Simulation summary

In₄P₂BiSb (P4̄m2) by PET-OMAD-S (machine-learned potential) -> lowest optical phonon at the zone centre (negative if imaginary) 29.66 cm⁻¹
cubic mercury(II) telluride (F4̄3m), -3% biaxial strain in the (001) plane by BEEF-vdW -> volume 37 Å³ per atom; vs experiment: unstrained HgTe (F-43m): volume = 33.85 Å³/atom (diffraction)
LaAlSeS (Pm), +1.6% biaxial strain in the (001) plane, other dimensions held by DFT (PBEsol) -> theoretical smallest direct gap 0.760 eV
TlSiP (R3m) by HSE06 hybrid DFT -> theoretical smallest direct gap 0.406 eV